MACE-MPA-0+D3(BJ) (machine-learned potential) predicts that rhombohedral PbSiPAs (space group R3m, #160) (remark: without LO-TO splitting) has a highest phonon wavenumber at q = 0 (without LO–TO splitting) of 490 1/cm. PBE predicts that Cr2Tl (space group I4/mmm) (remark: without LO-TO splitting) has a highest phonon wavenumber at q = 0 (without LO–TO splitting) of 322 1/cm. PET-MAD-S 1.6 (machine-learned potential) predicts that tetragonal GeSn4SeTe4 (space group I4mm, #107) (remark: without LO-TO splitting) has a highest phonon wavenumber at q = 0 (without LO–TO splitting) of 142 1/cm. PBEsol predicts that monoclinic SiCO4 (space group P2, #3) (+3% biaxial strain in the (001) plane) (remark: without LO-TO splitting) has a highest phonon wavenumber at q = 0 (without LO–TO splitting) of 1246 1/cm. PET-OMat-S (machine-learned potential) gives MgPb2SSe2 (space group P-3m1) (remark: without LO-TO splitting) a highest phonon wavenumber at q = 0 (without LO–TO splitting) of 246 1/cm. PBEsol predicts that tetragonal K2MgH4 (space group I4/mmm, #139) (+1.2% biaxial strain in the (001) plane) (remark: without LO-TO splitting) has a highest phonon wavenumber at q = 0 (without LO–TO splitting) of 1135 1/cm. GFN1-xTB (tight binding) gives monoclinic ordered Ge0.25Si0.75 (space group Pm, #6) (remark: without LO-TO splitting) a highest phonon wavenumber at q = 0 (without LO–TO splitting) of 438 1/cm. Experiment gives Ge0.25Si0.75 (diamond-type random alloy, Fd-3m) a highest zone-centre phonon of 502 cm⁻¹ (film, 300 K, Raman scattering). WC gives altaite (PbTe) (remark: without LO-TO splitting) a highest phonon wavenumber at q = 0 (without LO–TO splitting) of 44 1/cm. Experimentally, it has a highest zone-centre phonon of 25.81 cm⁻¹ (rocksalt, single crystal, 100 K, inelastic neutron scattering). CHGNet 0.3.0 (machine-learned potential) gives La2MnFeO6 (space group P4/mmm) (remark: without LO-TO splitting) a highest phonon wavenumber at q = 0 (without LO–TO splitting) of 563 1/cm. PBE+D3 predicts that cubic NaI (space group Fm-3m, #225) (-3% uniaxial strain along [111]) (remark: without LO-TO splitting) has a highest phonon wavenumber at q = 0 (without LO–TO splitting) of 130 1/cm. In the lab, NaI (Fm-3m) shows a highest zone-centre phonon of 115 cm⁻¹ (film, far-infrared transmission). PBE gives tetragonal Ba2HgZnO4 (space group P4/mmm, #123) (+2% biaxial strain in the (001) plane, other dimensions held) (remark: without LO-TO splitting) a highest phonon wavenumber at q = 0 (without LO–TO splitting) of 581 1/cm. rigid-ion Morse (force field) predicts that SnGeO4 (space group Cmmm) (+4.5% uniaxial strain along [100], other dimensions held) (remark: without LO-TO splitting) has a highest phonon wavenumber at q = 0 (without LO–TO splitting) of 867 1/cm. r2SCAN predicts that trigonal BaSi2 (space group P-3m1) (-3% biaxial strain in the (0001) plane) (remark: without LO-TO splitting) has a highest phonon wavenumber at q = 0 (without LO–TO splitting) of 452 1/cm. Experiment gives BaSi2 (orthorhombic, Pnma) a highest zone-centre phonon of 486 cm⁻¹ (film, Raman microscopy). PET-OMat-S (machine-learned potential) predicts that fluorite-type Al2Cu (space group Fm-3m) (at 10 GPa) (remark: without LO-TO splitting) has a highest phonon wavenumber at q = 0 (without LO–TO splitting) of 323 1/cm. MACE-MPA-0 (machine-learned potential) predicts that a sheet of TiSnS4 (+3% biaxial strain in its plane) (remark: without LO-TO splitting) has a highest phonon wavenumber at q = 0 (without LO–TO splitting) of 282 1/cm. SevenNet-0 (machine-learned potential) gives double perovskite Ba2CoMoO6 (remark: not the ground state; without LO-TO splitting) a highest phonon wavenumber at q = 0 (without LO–TO splitting) of 734 1/cm. SevenNet-l3i5 (machine-learned potential) gives SiGe (space group R-3m) (-1% biaxial strain in the (0001) plane) (remark: without LO-TO splitting) a highest phonon wavenumber at q = 0 (without LO–TO splitting) of 461 1/cm. Measurements on Si0.5Ge0.5 (diamond-type random alloy, Fd-3m) find a highest zone-centre phonon of 490 cm⁻¹ (film, 300 K, Raman scattering). PET-MAD-S 1.6 (machine-learned potential) predicts that tetragonal YAlN2 (space group P4/mmm, #123) (remark: without LO-TO splitting) has a highest phonon wavenumber at q = 0 (without LO–TO splitting) of 617 1/cm. LDA predicts that BN (space group P-6m2) (-2.4% biaxial strain in the (0001) plane) (remark: without LO-TO splitting) has a highest phonon wavenumber at q = 0 (without LO–TO splitting) of 1531 1/cm. When unstrained BN (hexagonal, AA' stacking, P63/mmc) is measured, the highest zone-centre phonon is 1367 cm⁻¹ (infrared spectroscopy). PBE+D3(BJ) predicts that orthorhombic AlB3N4 (space group Pmm2, #25) (at 1.5 GPa) (remark: without LO-TO splitting) has a highest phonon wavenumber at q = 0 (without LO–TO splitting) of 1538 1/cm. r2SCAN predicts that CaF2-type CoSi2 (-1.5% biaxial strain in the (111) plane, other dimensions held) (remark: without LO-TO splitting) has a highest phonon wavenumber at q = 0 (without LO–TO splitting) of 374 1/cm. PBE predicts that rhombohedral Mg2SnSiO6 (space group R3, #146) (+3% biaxial strain in the (0001) plane) (remark: without LO-TO splitting) has a highest phonon wavenumber at q = 0 (without LO–TO splitting) of 641 1/cm. PET-OMat-S (machine-learned potential) predicts that rhombohedral PbSi4C5 (space group R3m, #160) (-3.6% biaxial strain in the (0001) plane) (remark: without LO-TO splitting) has a highest phonon wavenumber at q = 0 (without LO–TO splitting) of 918 1/cm. PBEsol gives cubic NiSi2 (space group Fm-3m, #225) (+3.6% shear strain between [001] and [110]) (remark: without LO-TO splitting) a highest phonon wavenumber at q = 0 (without LO–TO splitting) of 343 1/cm. MACE-MPA-0 (machine-learned potential) gives tetragonal PbCaRu2O6 (space group I-42m, #121) (remark: without LO-TO splitting) a highest phonon wavenumber at q = 0 (without LO–TO splitting) of 582 1/cm. revPBE predicts that trigonal Ga3PAs2 (space group P3m1, #156) (remark: without LO-TO splitting) has a highest phonon wavenumber at q = 0 (without LO–TO splitting) of 341 1/cm. RPBE predicts that cubic AuGaSi (space group F-43m, #216) (remark: without LO-TO splitting) has a highest phonon wavenumber at q = 0 (without LO–TO splitting) of 179 1/cm. CHGNet 0.3.0 (machine-learned potential) predicts that NiCu3 (space group Pm-3m) (on the lattice of PtCu3) (remark: without LO-TO splitting) has a highest phonon wavenumber at q = 0 (without LO–TO splitting) of 151 1/cm. GFN1-xTB (tight binding) predicts that an atomically thin sheet of ZrS2 (remark: without LO-TO splitting) has a highest phonon wavenumber at q = 0 (without LO–TO splitting) of 283 1/cm. PET-OMat-S (machine-learned potential) predicts that cubic Mo2Co (space group Fm-3m, #225) (remark: without LO-TO splitting) has a highest phonon wavenumber at q = 0 (without LO–TO splitting) of 177 1/cm. PBEsol predicts that rhombohedral ordered SnS0.5Se0.5 (space group R-3m, #166) (on the lattice of Pb2SSe) (remark: without LO-TO splitting) has a highest phonon wavenumber at q = 0 (without LO–TO splitting) of 164 1/cm. GFN1-xTB (tight binding) predicts that orthorhombic ordered Zr0.25Ti0.75O2 (space group Cmmm, #65) (+1.5% shear strain between [100] and [010]) (remark: without LO-TO splitting) has a highest phonon wavenumber at q = 0 (without LO–TO splitting) of 683 1/cm.